* hexagonal Mn3Sn (P6_3/mmc, #194): BEEF-vdW vL 4.29 km s⁻¹, vT 2.64 km s⁻¹, θ_Debye 348 K
* monoclinic KEuGeS4 (P2_1, #4): PBE (remark: without LO-TO splitting) highest phonon wavenumber at q = 0 (without LO–TO splitting) 388 cm^-1
* orthorhombic Sr2Co2O5 (Ima2, #46): LAK formation energy -2.19 eV per atom
* CrAs (Pnma): r2SCAN+D3 volume 16.4 Å3/atom; vs expt.: volume 15.57 Å³/atom (diffraction)
* clinopyroxene LiCrGe2O6 (P2_1/c, #14): BEEF-vdW bulk modulus B0 92 GPa
* spinel ZnMn2O4: vdW-DF3-opt2 (remark: in its own antiferromagnetic order) total magnetic moment per atom 0.00 μB per atom
* In(OH)3 (R-3): B3LYP formation energy -1.29 eV per atom; vs expt.: In(OH)3 (cubic, Im-3): formation enthalpy -916 kJ/mol
* jamesonite (Pb4FeSb6S14): PBE isotropic shear modulus 12.0 GPa, tensile modulus (isotropic) 30.8 GPa, effective isotropic Poisson ratio 0.286, elastic stiffness c11 46.8 GPa, elastic stiffness c12 15.3 GPa, elastic stiffness c13 21.6 GPa